{"compound": "Au1 Cs3 Ge4", "space_group": "Pmmn", "method": "PW91", "remark": "doubtful: it includes the strain energy of another functional's geometry", "ΔE_f [eV/atom]": -0.29}
{"compound": "beta-quartz SiO2", "method": "r2SCAN meta-GGA", "ΔE_f [eV/atom]": -3.01, "experimental value": "SiO2 (phase not stated): formation enthalpy = -909 kJ/mol (from combustion enthalpy of the element)"}
{"compound": "Ni3 Sn1(100) surface", "space_group": "Pmmn", "system": "4.2 Å film", "method": "DFT-LDA", "remark": "doubtful: it includes the strain energy of another functional's geometry", "surface energy [J/m2]": 1.81}
{"compound": "Mo1 Ta1 W1", "space_group": "P3m1", "method": "MACE-MPA-0 (machine-learned potential)", "ΔE_f [eV/atom]": -0.10}
{"compound": "Cr1 N1 P1 W1", "space_group": "P3m1", "method": "r2SCAN meta-GGA", "remark": "doubtful", "density of states N(E) averaged over approximately E_F ± 0.4 eV [states/eV per atom]": 0.628}
{"compound": "HfO2", "space_group": "P42/nmc", "system": "(100) surface, 9.0 Å film", "method": "r2SCAN meta-GGA", "computed min. direct gap [eV]": 3.793, "experimental value": "bulk HfO2 (monoclinic, P21/c): smallest direct gap = 5.61 eV (powder, 300 K, diffuse reflectance)"}
{"compound": "As1 Cd1(010) surface", "space_group": "Pbca", "system": "7.8 Å film", "method": "GGA-PBEsol", "surface energy [J/m2]": 0.52}
{"compound": "NaBi", "space_group": "P4/mmm", "system": "(110) surface, 14.4 Å film", "method": "r2SCAN meta-GGA", "density of states N(E) averaged over approximately E_F ± 0.2 eV [states/eV per atom]": 0.421}
{"compound": "Co1 Fe1 P1", "space_group": "P-62m", "method": "PET-OMat-S (machine-learned potential)", "ΔE_f [eV/atom]": -0.53}
{"compound": "Sn3C2Ge", "space_group": "P3m1", "system": "(11-20) surface, 3.8 Å film", "method": "GGA-PBEsol", "CBM depth below vacuum [eV]": 4.20}
{"compound": "Al1 In1 Se4 Zn1", "space_group": "I-4", "system": "arsenic dopant on a selenium site (As(Se)), 1 in 20", "method": "r2SCAN meta-GGA", "length of lattice vector a [Å]": 5.583, "lattice parameter c [Å]": 11.53, "mean dopant–neighbour distance over the 3 closest atoms [Å]": 2.488, "relative change in volume per atom [%]": -0.117}
{"compound": "Al1 Ga1 P2(11-20) surface", "space_group": "R3m", "system": "5.8 Å film", "method": "HSE06@PBE", "CBM depth below vacuum [eV]": 4.82}
{"compound": "As1 Ga2 In2 N3", "space_group": "Fmm2", "method": "revPBE", "remark": "doubtful: it includes the strain energy of another functional's geometry", "mixing energy relative to InGaAs2 and InGaN2 in the P-4m2 structure [meV per atom]": 162.6}
{"compound": "α-SnO", "system": "nanosheet, 1 layer", "method": "DFT-LDA", "ionization energy [eV]": 5.51, "experimental value": "SnO (P4/nmm): ionisation energy = 4.65 eV (film, p-type, measured in air, photoelectron spectroscopy in air)"}
{"compound": "In1 N4 Sc2 Y1", "space_group": "I4/mmm", "method": "GGA-PBEsol", "remark": "doubtful", "directional harmonic mean hole mass ⟨1/m_h*⟩⁻¹ [m_e]": 0.431}
{"compound": "WSiC2", "space_group": "P3m1", "system": "Al substituting for Si (site 2 of 3), 1 in 12", "method": "r2SCAN meta-GGA", "length of lattice vector a [Å]": 3.111, "lattice parameter c [Å]": 16.62, "mean dopant–neighbour distance over the 4 closest atoms [Å]": 2.003, "relative change in volume per atom [%]": 0.662}
{"compound": "Co3B", "space_group": "Pnma", "system": "(100) surface, 7.6 Å film", "method": "r2SCAN meta-GGA", "remark": "doubtful: it includes the strain energy of another functional's geometry", "surface energy [J/m2]": 2.89}
{"compound": "N5 Sc4 Y1", "space_group": "R-3m", "system": "neutral nitrogen vacancy defect (v(N)) (site 2 of 3), 30-atom cell, from the pure elements", "method": "MACE-MPA-0 (machine-learned potential)", "E_form [eV]": 3.00}
{"compound": "Hf4 N5 Zr1", "space_group": "I4/mmm", "method": "WC", "density of states N(E) averaged over approximately E_F ± 0.4 eV [states/eV per atom]": 0.304}
{"compound": "Cd1 Hg1 Te2(11-20) surface", "space_group": "P3m1", "system": "4.6 Å film", "method": "GGA-PBEsol", "surface energy [J/m2]": 0.18}
{"compound": "Ca1 Mn1 Si1(100) surface", "space_group": "P4/nmm", "system": "3.9 Å film", "method": "GGA-PBE", "nearest-neighbor distance averaged over all atoms [Å]": 2.558, "film thickness (nucleus to nucleus) [Å]": 2.347, "minimum interatomic distance [Å]": 2.388}
{"compound": "L11 PtCo(11-20) surface", "system": "4.1 Å film", "method": "MEAM (force field)", "surface energy [J/m2]": 2.20}
{"compound": "γ-MoC", "space_group": "P-6m2", "method": "PET-OMat-S (machine-learned potential)", "ΔE_f [eV/atom]": -0.21, "experimental value": "formation enthalpy = -0.0435 eV/atom (simple hexagonal, 298 K)"}
{"compound": "Au1 Pd1 Sn2(11-20) surface", "space_group": "P-3m1", "system": "8.5 Å film", "method": "r2SCAN+SOC", "work function φ [eV]": 4.52}
{"compound": "Si4 Ti1 Zr1(110) surface", "space_group": "F222", "system": "6.4 Å film", "method": "r2SCAN meta-GGA", "density of states N(E) averaged over approximately E_F ± 0.2 eV [states/eV per atom]": 0.472}
{"compound": "L12 PtNi3(111) surface", "space_group": "Pm-3m", "system": "10.6 Å film", "method": "GGA-PBE", "remark": "doubtful", "density of states N(E) averaged over approximately E_F ± 0.2 eV [states/eV per atom]": 1.701}
{"compound": "Al1 Hf2 N3 Ti2", "space_group": "P63/mmc", "system": "zirconium dopant on a hafnium site (Zr(Hf)), 8.33% Zr", "method": "GGA-PBE", "density of states N(E) averaged over approximately E_F ± 0.4 eV [states/eV per atom]": 0.294}
{"compound": "CdI2-type SnSe2", "system": "nanosheet, 3 layers", "method": "PBE+D3(BJ)", "computed min. direct gap [eV]": 0.915, "experimental value": "bulk SnSe2 (CdI2 type, P-3m1): smallest direct gap = 1.62 eV (single crystal, 300 K, forbidden direct transitions, optical absorption edge)"}
{"compound": "Ag1 Au1 Sn1(100) surface", "space_group": "I4mm", "system": "3.7 Å film", "method": "GGA-PBEsol", "surface energy [J/m2]": 0.79}
{"compound": "Ti1 W3(100) surface", "space_group": "C2/m", "system": "13.4 Å film", "method": "GGA-PBEsol", "surface energy [J/m2]": 3.24}
{"compound": "cubic spinel CdCr2O4", "method": "PBE0", "computed largest spacing between adjacent energy levels near the Fermi level [eV]": 4.715, "computed gap between the highest occupied and lowest unoccupied levels [eV]": 4.715, "largest single-site spin moment (m_max) [μ_B]": 2.943}
{"compound": "Cu1 Ir1(11-20) surface", "space_group": "R-3m", "system": "8.0 Å film", "method": "vdW-DF-cx", "surface energy [J/m2]": 3.10}